DFT results

| compound | symmetry | system | theory | result | experiment |
|---|---|---|---|---|---|
| Li2O2 | R3m | - | HSE06 | computed smallest valence-to-conduction band separation at the same k-point 4.07 eV | Li2O2 (P63/mmc): optical gap = 3.0 eV (powder, 295 K, UV/Vis diffuse reflectance) |
| BrCY | C2/m | - | r2SCAN+D4 | V/N 21.8 Å³ per atom | - |
| MnBe2As2 | P-3m1 | - | r²SCAN | largest atomic magnetic moment 4.35 μ_B; J_s 0.00 T; absolute DOS spin polarization at E_F 0.00 %; energy of the lowest non-ferromagnetic order relative to the ferromagnetic state -45.9 meV per magnetic atom | - |
| N8Th6Y3 | P-31m | - | r²SCAN | ΔH_f -1.63 eV/atom | - |
| Ba4K2O24Sb2Sn7 | P-1 | - | HSE06 | computed electronic band gap 3.84 eV | - |
| S5Sn3Te | P31m | - | r2SCAN+rVV10 | V/N 25.0 Å³ per atom | - |
| O26SbTa3Zr8 | C2 | - | r²SCAN | ρ 7.32 g/cm³; E_hull (compound itself excluded from the hull) 3 meV per atom; cohesive energy 7.19 eV/atom | - |
| CoPt2 | I4/mmm | - | r²SCAN | shear modulus 99 GPa; elastic modulus (E) 261 GPa | - |
| AsGeLi2Mn2 | P4mm | - | r²SCAN | magnetization M 0.00 Bohr magnetons per atom | - |
| CaO | P6_3/mmc | (10-10) surface | r²SCAN | ionization potential 4.42 eV | - |
| As2Ga2Ge | Imm2 | - | r2SCAN+rVV10 | shear modulus 49 GPa; elastic modulus (E) 119 GPa | - |
| ScTaIr2BiSb | I-4 | - | Meep, on r2SCAN with the gap of HSE06 | WGP ER (λ = 365 nm) 52.0 dB; 365 nm transmittance as a wire-grid polarizer 57 % | - |